crystal  space group  functional  result  experimental value
Li2O2  R3m, No. 160  r2SCAN with spin–orbit coupling  band gap Eg including spin-orbit coupling (r2SCAN) 2.57 eV  Li2O2 (P63/mmc): optical gap = 3.0 eV (powder, 295 K, UV/Vis diffuse reflectance)
NbRh5Ge  P4/mmm, No. 123  DFT-r2SCAN  compression modulus 233 GPa  -
Ba2MgAu4Sn3  P-4m2  DFT-r2SCAN  modulus of the magnesium nuclear quadrupole coupling e²Qq/h 6.28 MHz; highest nuclear quadrupole resonance frequency of magnesium 1.89 MHz  -
LaCoPO  P4/nmm, No. 129  DFT-r2SCAN  Drude plasma energy ħΩ_p 3.38 eV; rms Fermi velocity ⟨v_F²⟩^(1/2) 5.67 ×10⁵ m/s; figure of merit ρ0λ 24.5 ×10⁻¹⁶ Ω m²; min. plasma freq. 0.46 eV; largest principal plasma frequency 4.12 eV; resistivity–mean free path product along the best axis 16.5 ×10⁻¹⁶ Ω m²  -
NdTeO3Br  P4/nmm, No. 129  r2SCAN+rVV10  Te–O nearest-neighbor distance 1.98 Å; Nd–O nearest-neighbor distance 2.31 Å; Nd–Br nearest-neighbor distance 3.19 Å; Te–Br nearest-neighbor distance 3.23 Å  -
Ba3Pd3Au  C2/m, No. 12  DFT-r2SCAN  DOS at EF with SOC 0.31 per eV per atom  -
CaY2In3  P4/mmm, No. 123  DFT-r2SCAN  ⟨q_Bader⟩(Ca) 1.30 e; ⟨q_Bader⟩(Y) 1.43 e; ⟨q_Bader⟩(In) -1.38 e  -
BaPd2Ga3  Cmcm, No. 63  DFT-r2SCAN  modulus of rigidity (G) 33.5 GPa; Young's modulus E 88.9 GPa; Poisson coefficient 0.33; theoretical density 7.71 g/cm^3; modulus of hydrostatic compression 84.2 GPa; elastic anisotropy (universal index) 0.33  -